Computed values

Formula & Symmetry & Case & Method & Remark & Magnetization M [μ_B/atom] & measured \\
\hline
MnRuSi & Cm & on the lattice of MnFeSi & r2SCAN & - & 0.00 & - \\
Ni$_3$Co$_4$Pt & P3m1 & - & LDA & - & 1.07 & - \\
austenite (Fe) & - & -0.5% uniaxial strain parallel to [110] & MS-B86bl & - & 2.67 & Fe (fcc, Fm-3m): saturation moment per atom = 2.5 μB (film, metastable fcc, epitaxial, high-spin, lattice constant 3.65 A) \\
CoCu4In & F-43m & +0.8% biaxial strain in the (001) plane & mBEEF & doubtful: the cells may be in different spin or electronic states, so their differences needn't come from the stated change & 0.29 & - \\
C$_7$H$_7$Cl$_2$CuN$_7$ & P-1 & - & rVV10 & - & 0.04 & - \\
Co7Al & Fm-3m & - & v2-sregTM & - & 1.32 & - \\
In$_3$AuPt$_2$Gd$_3$ & P-62m & same cell size and shape as La$_3$Pt$_2$AuIn$_3$ & r2SCAN & - & 2.47 & - \\
TlFe$_5$ & P4/mmm & - & BLYP & - & 1.97 & - \\
NbVO$_4$ & P2$_1$/m & - & SCAN & - & 0.33 & - \\
Pd$_5$FeCr$_6$ & Immm & - & SCAN+rVV10 & - & 1.62 & - \\
ZnMn$_8$ & I4/mmm & - & r2SCAN & doubtful & 0.64 & - \\
MnHfSb2 & P-3m1 & - & AM05 & - & 0.97 & - \\
NbCrCa$_2$O$_6$ & C2/m & - & HSE06 & - & 0.30 & - \\
NiCoCl$_6$ & P-31m & - & PBEsol+SOC & - & 0.13 & - \\
In$_5$Co$_4$Fe & P4/mmm & +1.6% uniaxial strain parallel to [110] & optPBE-vdW & - & 0.33 & - \\
PdPtFe$_4$ & F-43m & magnetic configuration: parallel & AM05 & - & 1.68 & - \\
Cu$_2$AgCo$_9$ & P-1 & P-1 ordering, 67% unlike pairs & PBEsol & - & 1.24 & - \\
TiCoF$_6$ & Fm-3m & same cell size and shape as MnTiF$_6$ & PBEsol & - & 0.38 & - \\
NiPd3 & Cmmm & - & PBEsol+SOC & - & 0.41 & - \\
FeLiNa$_2$H$_6$ & P-3m1 & magnetic configuration: parallel & PBEsol+SOC & - & 0.10 & - \\
B20 MnSi & P2$_1$3 & (110) biaxial strain, ε = +1% & OFR2 & - & 0.50 & unstrained MnSi (cubic B20, P213): saturation moment per atom = 0.2 μB (single crystal, SQUID magnetometry) \\
Rb2MnI6 & Fm-3m & - & MS1 & - & 0.33 & - \\
IrRbAsO$_6$ & P312 & - & vdW-DF-C09 & - & 0.13 & - \\
orthorhombic CuGeO$_3$ & Pmma & +4.5% shear, axes [001] and [100] & PBEsol+SOC & - & 0.19 & - \\